[GGA-PBEsol] Fe2PtCo3Ir2 in Pmmm: volume = 12.1 Å³ per atom
[HSE06+D3] tetragonal C4H8I4Sn in No. 114: calculated lowest direct band-gap energy E_dir = 4.234 eV
[HSE06 hybrid DFT] tetragonal Rb3AlF6 in No. 139: calculated bandgap = 7.57 eV
[SevenNet-l3i5 (machine-learned potential)] tetragonal IrPdSi in No. 129: lowest Γ-point phonon frequency excluding acoustic modes (imaginary reported as negative) = 16.85 cm-1
[GGA-PBEsol] monoclinic K3AsP2 in No. 15, under uniaxial strain of -0.8% in the [100] direction (remark: doubtful): harmonic average of the effective mass of holes over crystal directions = 2.240 m0
[GFN1-xTB (tight binding)] monoclinic SnSi7C2 in No. 8: calculated bandgap = 0.00 eV
[PET-OMat-S (machine-learned potential)] cubic Ca2ZnGe in No. 225: Hill shear modulus = 29.85 GPa, E_Hill = 70.60 GPa, second-order elastic constant C11 = 71.37 GPa, second-order elastic constant C12 = 19.91 GPa, second-order elastic constant C44 = 32.97 GPa, Poisson's ratio νH in the Hill approximation = 0.182
[GGA-PBEsol] tetragonal ErAlP2O8 in No. 119: maximum site-projected spin moment = 2.881 μB
[GGA-PBEsol] K2NiF4-type Ca2GeO4 in I4/mmm, +0.75% biaxial strain in the (001) plane: electron effective mass m* = 0.43 m0
[GGA-PBEsol] trigonal Cs3Cl2Br in No. 164: density ρ = 3.551 g/cm^3, average nearest-neighbour interatomic distance = 3.481 Å, lattice parameter a = 4.945 Å, unit cell dimension c = 12.14 Å, mean distance d_avg of the 6 nearest atoms from the Cs site = 3.500 Å
[r2SCAN meta-GGA] Al in P6/mmm: volume = 16.4 Å³ per atom; vs measured: Al (Fm-3m): volume 16.60 Å³/atom (diffraction)
[SevenNet-0 (machine-learned potential)] tetragonal FeTi2Ge2 in No. 127: lowest Γ-point phonon frequency excluding acoustic modes (imaginary reported as negative) = 67.15 cm-1